DFT results

According to PET-OMAD-S (machine-learned potential), Ca$_8$Co (Fm-3m) (under uniaxial strain of -0.75% in the [110] direction) has an E$_{strained}$ − E$_{unstrained}$ of 0.197 meV per atom and a uniaxial normal stress (compression negative) of -0.230 GPa.
At the r2SCAN level, MnFeGe (Pmmn) (+0.8% (001) biaxial strain) shows a density of electronic states g(E) within roughly 0.2 eV on either side of the Fermi level of 0.488 states/eV per atom, a spin polarisation of the electronic states near the Fermi level of -35.18 %, a largest local magnetic moment (spin contribution) of 3.427 Bohr magnetons, an orbital magnetic moment of the most magnetic element of 0.018 Bohr magnetons, an E$_{strained}$ − E$_{unstrained}$ of 1.094 meV per atom and a half-trace of the in-plane stress tensor (compression negative) of 1.333 GPa.
According to r2SCAN+D3(BJ), SiS2-type BeCl$_2$ (remark: doubtful) has a unit cell dimension a of 5.144 Å. Measurements on BeCl2 (Ibam) find a = 5.285, b = 9.807, c = 5.227 Å (diffraction, on the paper's own axes).
According to HSE06, Fr$_2$HfH$_6$ (P-3m1) has a theoretical E$_g$ of 3.33 eV.
At the HSE06 level, HfGeN$_2$O (Cc) (-1% (001) biaxial strain) shows an electron band mass of 0.57 m_0.
According to r2SCAN, RePd6Au2 (C2/m) has a density of electronic states g(E) within roughly 0.2 eV on either side of the Fermi level of 1.086 states/eV per atom.
According to LDA (VWN), Ca$_2$TeCl$_2$ (P-3m1) has an electron band mass of 0.53 m_0.
At the OFR2 level, CoHfF$_6$ (R-3) (remark: doubtful: the cell isn't fully relaxed) shows a net magnetic moment μ of 0.38 Bohr magnetons per atom.
At the r2SCAN level, Ag$_2$GeS$_3$ (Cc) (+3% (001) biaxial strain) shows a theoretical E$_g$ of 0.90 eV. Experimentally, unstrained Ag2GeS3 (Cmc21) has a band gap of 2.04 eV (powder, UV-vis diffuse reflectance).
At the HSE06 level, Li2LaYS4 (I-4m2) shows an atomic volume of 22.2 A^3/atom.
At the PBEsol level, HfZr (P-6m2) (+1% (0001) biaxial strain) (remark: without LO-TO splitting) shows an ω$_{max}$(Γ) of 136 cm^-1.
According to PET-MAD-S 1.6 (machine-learned potential), Mg$_2$Ag$_3$PdAl$_4$ (P1) (remark: doubtful) has an atomic volume of 17.1 A^3/atom.
At the vdW-DF3-opt1 level, Ir$_2$AgZn$_5$ (I4/mmm) (remark: doubtful: it includes the strain energy of another functional's geometry) shows a formation enthalpy of -0.14 eV/atom.
According to PBEsol, MgIn$_2$Se$_2$Te$_2$ (C2) (-2.4% (001) biaxial strain) has a hole effective mass m$_h$* harmonically averaged over directions of 0.191 m_0, an E$_{strained}$ − E$_{unstrained}$ of 7.401 meV per atom and a half-trace of the in-plane stress tensor (compression negative) of -1.590 GPa.
According to PBEsol+SOC, WRu$_8$ (I4/mmm) has a density of electronic states g(E) within roughly 0.2 eV on either side of the Fermi level of 1.081 states/eV per atom.
According to r2SCAN, Zr$_3$Co$_4$Ge$_4$ (Immm) has an atomic volume of 14.8 A^3/atom.
At the G0W0+BSE level, Ba3SrTaNbO9 (P3m1) (+2% biaxial strain in the (0001) plane) shows a binding energy E$_b$ of the lowest-energy direct exciton of 0.741 eV, a lowest dipole-allowed exciton energy of 4.647 eV and a BSE refractive index at 589 nm of 2.107.
At the EAM (force field) level, TiAu$_4$ (I4/m) (under uniaxial strain of -1.5% in the [110] direction) shows an E$_{strained}$ − E$_{unstrained}$ of 0.664 meV per atom and a uniaxial normal stress (compression negative) of -0.820 GPa.
According to HSE06, Ti$_3$VC$_2$P$_2$ (P-6m2) (ordered, space group P-6m2, 15% unlike pairs) has a theoretical E$_g$ of 0.00 eV.
At the HSE06 level, Ca$_2$CdTe$_3$ (Immm) (at the lattice parameters of Ca$_2$MgTe$_3$) shows a theoretical E$_g$ of 1.75 eV.
According to PBEsol, La4NiO8 (Cmmm) (+1.5% shear strain between [010] and [001]) has an E$_{strained}$ − E$_{unstrained}$ of -3.758 meV per atom and a tangential stress of 1.087 GPa.
At the PBEsol level, Li$_3$AgY$_4$Se$_8$ (P-3m1) shows a theoretical E$_g$ of 0.97 eV.
According to r2SCAN-L, IrCo$_8$ (I4/mmm) has a theoretical E$_g$ of 0.00 eV.
At the HSE12 level, Sr$_3$In$_2$O$_4$Te$_2$ (R-3m) (under 6 GPa pressure) shows a theoretical E$_g$ of 0.00 eV.
According to B1WC, Ru$_2$Al$_3$Ga (C2) has a theoretical minimum vertical band gap of 1.898 eV.
At the PET-OMat-S (machine-learned potential) level, Ti$_2$CN (P-3m1) (ordered, space group P-3m1, 33% unlike pairs) shows a formation enthalpy of -1.16 eV/atom.
According to optB86b-vdW, Co$_3$CuSn$_4$ (P3m1) has a net magnetic moment μ of 0.43 Bohr magnetons per atom.
According to PBEsol, NbMoPt$_6$ (P4/mmm) (-1.5% (001) biaxial strain) has a net magnetic moment μ of 0.32 Bohr magnetons per atom.
According to r2SCAN, HfCu$_2$ (I4/mmm) has a theoretical E$_g$ of 0.00 eV.
According to SevenNet-l3i5 (machine-learned potential), Ta2Au2C (R-3m) has an elastic modulus C$_{44}$ of 46.75 GPa, a Poisson's ratio from the Hill-averaged bulk and shear moduli of 0.388, an aggregate compressional wave velocity V$_P$ of 4.027 km s⁻¹, a polycrystalline transverse sound velocity of 1.722 km s⁻¹ and a θ$_D$^el of 231.0 K.
According to mBEEF, MgSnC2N4 (R-3m) has a theoretical minimum vertical band gap of 2.595 eV.
According to HSE06, TaTcIrAl (P-43m) (remark: doubtful: it includes the strain energy of another functional's geometry) has a formation enthalpy of -0.94 eV/atom.